DFT results

Crystal	Symmetry	Case	Functional	Calculated band gap [eV]	experiment
SiPb	P63/mmc	-	r2SCAN	0.00	-
VTiO3	Pm-3m	at p = 4 GPa	SCAN	0.00	-
tetragonal Ruddlesden-Popper Sr3Hf2O7	-	(001) biaxial strain, ε = -1.6%	r2SCAN	4.46	-
MnFePt6	P4/mmm	(001) biaxial strain, ε = +3%	WC	0.00	-
chalcopyrite silver aluminium diselenide	-	(110) biaxial strain, ε = +3%	SCAN	1.43	unstrained AgAlSe2 (I-42d): band gap = 2.55 eV
ZrSnO4	C2	(001) biaxial strain, ε = +1.5%	PBEsol	2.59	-
Ga4PAs3	P3m1	-	HSE06	1.31	Ga4PAs3 (alloy, F-43m): band gap = 1.72 eV (film, photoluminescence)
YInF6	P4/mmm	(110) biaxial strain, ε = +0.75%	PBEsol	4.32	-
cassiterite (tin(IV) oxide)	-	-	PBE0	3.46	band gap = 3.62 eV (300 K)
InBN2	P3m1	-	PW91	0.88	-
tetragonal zircon bismuth vanadium tetraoxide	-	-	PBE	2.65	-
stannous selenide (SnSe)	-	2D form, in-plane strain: +0.75%, biaxial	HSE06@PBE	1.23	-
h-scandium(III) nitride	-	-	HSE06	1.49	ScN (Fm-3m): band gap = 0.9 eV
Ba2LaCu3O7	Pmmm	at 5 GPa	vdW-DF2	0.00	-
Co3NiSi8	I4/mmm	(001) biaxial strain, ε = -2%	PBE	0.00	-
ThCu2Ge2	I4/mmm	-	r2SCAN+SOC	0.00	-
wurtzite gallium monoarsenide	P63mc	-1.6% [1-100] uniaxial strain	HSE06@PBE	1.08	unstrained GaAs (F-43m): band gap = 1.43 eV (bulk)
FeNiCdZn	Pmm2	under biaxial strain of +2.4% in the (001) plane, other dimensions fixed	PBE	0.00	-
MgSn5O6	Pm	at p = 5 GPa	TASK	1.09	-
Ag2HgBi	F-43m	-	PBE+D3(BJ)	0.00	-
Rb2Se3	Cmc21	-	HSE06@PBE	1.36	-
HfZrSe4	P-3m1	+2% biaxial strain in the (0001) plane	HSE06	0.85	-
Ba2LaSbO6	R-3	-	HSE06	5.49	-
CdHgCu2S4	P3m1	-	HSE06	0.00	-